* Fr2HgF2Cl2 (I4/mmm, No. 139): HSE volume per atom 29.8 Å³ per atom
* Cs2AgAuBr3Cl3 (Fmm2, No. 42): MACE-MPA-0 (machine-learned potential) volume per atom 34.5 Å³ per atom
* Sc4PdNi2Zn (R-3m): PET-OMat-S (machine-learned potential) volume per atom 17.2 Å³ per atom
* SrRuGe3 (P6_3/mmc, No. 194): GGA-PBEsol volume per atom 19.0 Å³ per atom
* Li4PtO4 (I4/m, No. 87): GGA-PBEsol volume per atom 9.6 Å³ per atom
* TiAlN2 (P3m1, No. 156): GGA-PBEsol volume per atom 11.3 Å³ per atom
* CrCo7Rh (Imm2, No. 44): GGA-PBEsol (remark: doubtful) volume per atom 10.7 Å³ per atom
* Nb4B2SnS (P-6m2, No. 187): GGA-PBEsol volume per atom 14.9 Å³ per atom
* Sr2Ta2O7 (C2/m, No. 12): GGA-PBEsol volume per atom 17.6 Å³ per atom; vs lab value: Sr2Ta2O7 (Cmc21): volume 13.84 Å³/atom (diffraction)
* Pd2Te3 (R-3c, No. 167): GGA-PBEsol volume per atom 23.7 Å³ per atom
* SrWF6 (C2, No. 5): GGA-PBEsol volume per atom 17.1 Å³ per atom
* rhombohedral La2CoMnO6: GGA-PBEsol volume per atom 11.3 Å³ per atom
* MgHgTe2 (P3m1, No. 156): TM volume per atom 33.9 Å³ per atom
* Zr4ZnCdO (P-1, No. 2): SevenNet-0 (machine-learned potential) (remark: doubtful: it relaxed to a cell whose proportions differ from the given one's by over 8%) volume per atom 19.0 Å³ per atom
* Sr2IrPtSi2 (P-4m2, No. 115): r²SCAN volume per atom 24.6 Å³ per atom
* Mn3Pt (Pm-3m, No. 221): GGA-PBEsol volume per atom 11.6 Å³ per atom